With vdW-DF3-opt2, we obtain for chalcopyrite SnMgAs2 a calculated electronic band gap of 0.36 eV.

Calculations on CdAu2SiSe2STe (space group Cm, No. 8) with DFT (LDA) (remark: doubtful: it relaxed to a cell whose proportions differ from the given one's by over 8%) yield a calculated electronic band gap of 0.02 eV.

With HSE03, we obtain for gamma-molybdenum monocarbide (space group P-6m2, No. 187) (-1% biaxial strain in the (0001) plane) a calculated electronic band gap of 0.00 eV. In the lab, unstrained MoC (NaCl type, Fm-3m) shows a band gap of 0 eV (a metal, no gap).

Calculations on W2SnMoS8 (space group P3m1) with r2SCAN+rVV10 (remark: doubtful: the gap is so narrow that the bands may be crossed or inverted) yield a calculated electronic band gap of 0.09 eV.

Calculations on AlPdNb (space group I4mm, No. 107) (on the lattice of NbPdGa) with AM05 yield a calculated electronic band gap of 0.00 eV.

Calculations on Hg4Cd3ZnMg4 (space group P-43m, No. 215) with MS-PBEl yield a calculated electronic band gap of 0.00 eV.

Calculations on InCoIrLu (space group F-43m, No. 216) with DFT-HSE06 yield a calculated electronic band gap of 0.00 eV.

Calculations on AgRuHfY (space group P4mm, No. 99) with vdW-DF2 yield a calculated electronic band gap of 0.00 eV.

Calculations on SrCsH2F (space group P4/mmm, No. 123) (at 1 GPa) with DD-r2SCANH+SOC yield a calculated electronic band gap of 5.36 eV.

With PBE0, we obtain for GeS2 (space group Fdd2) a calculated electronic band gap of 4.32 eV. Experimentally, GeS2 (phase not stated) has a band gap of 3.4 eV.

With DFT-HSE06, we obtain for AgAlO2 (space group Pna21) (+3% uniaxial strain along [001]) a calculated electronic band gap of 2.41 eV. In the lab, AgAlO2 (Pna21) shows an optical gap of 2.8 eV (give or take 0.1, at an unstated temperature, by diffuse reflectance, on a powder).

Calculations on zinc-blende InSb (space group F-43m) with HISS yield a calculated electronic band gap of 0.75 eV. Experimentally, it has a band gap of 0.18 eV (zincblende, 298 K).

With r2SCAN+D3(BJ), we obtain for SnBaLi2O4 (space group I-42m, No. 121) a calculated electronic band gap of 3.33 eV.

Calculations on CrCu2S4 (space group I-42m, No. 121) with rev-vdW-DF2+U yield a calculated electronic band gap of 0.65 eV.

With DFT-HSE06, we obtain for AgHf2 (space group I4/mmm, No. 139) a calculated electronic band gap of 0.00 eV.

Calculations on Sn2MgBeAs4 (space group I-42m, No. 121) with r2SCAN0 yield a calculated electronic band gap of 1.76 eV.

With rVV10, we obtain for Ti4STe7 (space group P3m1) a calculated electronic band gap of 0.00 eV.

With DD-r2SCANH, we obtain for InAl3PAs3 (space group Pmm2) (-3% uniaxial strain along [010], other dimensions held) a calculated electronic band gap of 1.92 eV.

With DD-RSH-CAM, we obtain for InTlCaBr4 (space group Cm, No. 8) a calculated electronic band gap of 4.52 eV.

Calculations on OsCuLa2Si6 (space group Amm2, No. 38) with DFT (LDA) yield a calculated electronic band gap of 0.00 eV.

With HISS, we obtain for Ga2ScLa (space group P4/mmm, No. 123) (+1% uniaxial strain along [001]) a calculated electronic band gap of 0.00 eV.

With DFT-HSE06, we obtain for ZnAuAl2Ba (space group I4mm, No. 107) a calculated electronic band gap of 0.00 eV.

With PBEsol+DMFT, we obtain for Sn2WMoTe8 (space group P3m1) a calculated electronic band gap of 0.00 eV.

With r2SCAN-L, we obtain for GaInB2P3Sb (space group Cm, No. 8) a calculated electronic band gap of 0.00 eV.

With TPSS, we obtain for Li2TiO3 (lithium metatitanate) (space group Cmmm, No. 65) (on the lattice of Li2ZrO3) (remark: doubtful: the cell isn't fully relaxed) a calculated electronic band gap of 1.72 eV.

With B3LYP, we obtain for MgZnSn2O6 (space group Imm2) a calculated electronic band gap of 2.81 eV.

Calculations on InLi5O4 (space group P2/m, No. 10) with GW (G0W0@r2SCAN) yield a calculated electronic band gap of 5.68 eV.

With ωB97X, we obtain for CsCdClBr2 (space group P21/m) a calculated electronic band gap of 8.91 eV.

With evGW0@r2SCAN, we obtain for Sn2HfS3Se3 (space group P3m1, No. 156) a calculated electronic band gap of 1.57 eV.

With DFT (LDA), we obtain for PdSrO3 (space group C2/m, No. 12) (-1% biaxial strain in the (010) plane) a calculated electronic band gap of 1.25 eV.

Calculations on BiNa2Cs (space group Pmmn, No. 59) with DFT-HSE06 yield a calculated electronic band gap of 0.39 eV.

With HISS, we obtain for Zr2ZnIn (space group Pmmm) a calculated electronic band gap of 0.00 eV.